DFT results

formula  symmetry  system  functional  remark  result  expt.
SrGa2Se4  Cccm  neutral argon interstitial, 28-atom supercell  MS2  -  theoretical widest band gap in the vicinity of the Fermi level 2.299 eV; theoretical electronic gap between occupied and empty levels 2.299 eV  -
Y2TaNbO8  P1  -  MACE-MPA-0 (machine-learned potential)  -  bulk elastic modulus 145 GPa  -
Nb2CN  R-3m  (11-20) face, 4.7 Å thick film  r2SCAN meta-GGA  -  work function 3.91 eV  -
TiAs  P63/mmc  -  DFT (PBE)  -  mean density of states in a window of roughly ±0.2 eV centred on EF 0.469 states/eV per atom  -
HfSnS2Se2  P2/m  sheet, 1 layer  PET-OMAD-S+D3(BJ) (machine-learned potential)  -  cleavage energy Ecl 0.57 J/m^2  -
Ir5CoAl6  Cmmm  -  DFT-LDA  -  mean density of states in a window of roughly ±0.4 eV centred on EF 0.293 states/eV per atom; spin polarization ratio near the Fermi energy 4.04 %; maximum local spin moment 0.133 μB  -
Ni2STe  R3m  sheet, 1 layer  PBE+D3(BJ)  -  theoretical band gap 0.00 eV  -
Cs3Rb3Cl3I2Br  Cmm2  -  DFT (PBEsol)  -  volume per atom 36.3 Å3/atom  -
CrSi2  I4/mmm  (110) face, 8.7 Å thick film  DFT (PBEsol)  doubtful  mean density of states in a window of roughly ±0.2 eV centred on EF 0.725 states/eV per atom  -
MnPtSb  F-43m  -  DFT (PBE)  -  net spin moment 1.35 Bohr magnetons per atom  saturation moment per atom = 1.38 μB (C1b, 0 K, slowly cooled from 850 C, ordered)
In2AlP2Sb  I4mm  neutral H interstitial, 30-atom cell, from the pure elements  DFT (PBEsol)  doubtful: it includes the strain energy of another functional's geometry  energy of formation -0.35 eV  -
YCu  -  (110) slab, roughly 7 Å in thickness, outermost Y sites occupied by Sc  DFT (PBE)  -  average nearest-neighbor distance ⟨dNN⟩ 2.829 angstrom; thickness excluding van der Waals radii 4.466 angstrom; substituent–host nearest-neighbor distance in the film 2.831 angstrom  -
Rh2CdPb3  Fmm2  (110) face, 5.0 Å thick film  DFT (PBE)  -  mean density of states in a window of roughly ±0.2 eV centred on EF 0.588 states/eV per atom  -
RbLaAu4O8  I-4  neutral gold self-interstitial, 28-atom supercell  DFT (PBEsol)  doubtful: the moment doesn't fit the electron count, so bands are partly filled on this k-mesh  theoretical widest band gap in the vicinity of the Fermi level 1.121 eV; theoretical electronic gap between occupied and empty levels 0.000 eV  -
Pt2GeCO2  Pc  (010) face, 16.2 Å thick film  DFT (PBE)  -  work function 4.58 eV  -
In2Ga2AlAs5  Cm  -  DFT (PBEsol)  -  a-axis length 7.147 angstrom; lattice parameter b 4.130 angstrom; lattice constant c 17.08 angstrom  -
Li3Sb  Fm-3m  (110) surface, 9.2 Å film  DFT (PBEsol)  -  ionization energy 3.79 eV  Li3Sb (α, Na3As type, P63/mmc): ionisation energy = 3.9 eV (photoemissive threshold)
Al5GaN6  -  (10-10) slab, ~9 Å thick ({11-20} of the parent hexagonal lattice)  DFT-LDA  -  theoretical direct band gap 2.863 eV  -
C14 TiMn2  -  substitutional chromium impurity at the manganese site (site 2 of 2), doped with 12.5% chromium  DFT (PBE)  -  mean density of states in a window of roughly ±0.4 eV centred on EF 1.282 states/eV per atom  -
AlN  F-43m  (110) surface, 14.0 Å film  WC  -  surface energy 2.43 J/m^2  -
SrZrO2  R3m  (11-20) face, 3.6 Å thick film  r2SCAN meta-GGA  -  surface energy 0.49 J/m^2  -
GaAlNAs  P3m1  -  DFT-LDA  -  mean density of states in a window of roughly ±0.4 eV centred on EF 0.108 states/eV per atom  -
SrAgSeF  P4/nmm  -  SevenNet-0 (machine-learned potential)  -  bulk elastic modulus 52 GPa  -
SnGeSeTe  R3m  -  DFT (PBE)  -  electron effective mass 0.34 m_e  -
cubic BAs  F-43m  (110) face, 15.2 Å thick film  HSE03  -  theoretical direct band gap 2.027 eV  bulk BAs (F-43m): smallest direct gap = 4.12 eV (298 K, ellipsometry)
TiHf2NbO8  Pmmm  -  DFT (PBEsol)  doubtful  mean density of states in a window of roughly ±0.4 eV centred on EF 0.287 states/eV per atom; spin polarization ratio near the Fermi energy 23.88 %  -
CoB  Pnma  (100) face, 10.2 Å thick film  SevenNet-0 (machine-learned potential)  -  surface energy 2.48 J/m^2  -
orthorhombic MgSiN2  Pna21  (100) surface, 13.3 Å film  DFT (PBE)  -  EA 2.60 eV  -
Bi2TeSe2  C2/m  two-dimensional (2D) nanosheet, 2-layer slab  HSE06 hybrid DFT  -  theoretical direct band gap 0.907 eV  bulk Bi2TeSe2 (alloy, R-3m): band gap = 0.25 eV (ARPES at 10-80 K)
CdHgSTe  R3m  substitutional iodine impurity at the sulfur site, 1/7 substitution  DFT-LDA  -  theoretical electronic gap between occupied and empty levels 0.000 eV  -
MgIn  Amm2  -  DFT (PBEsol)  -  mean density of states in a window of roughly ±0.4 eV centred on EF 0.436 states/eV per atom  -
Cd3SSeTe  P3m1  (11-20) surface, 8.7 Å film  revPBE  -  EA 3.78 eV  -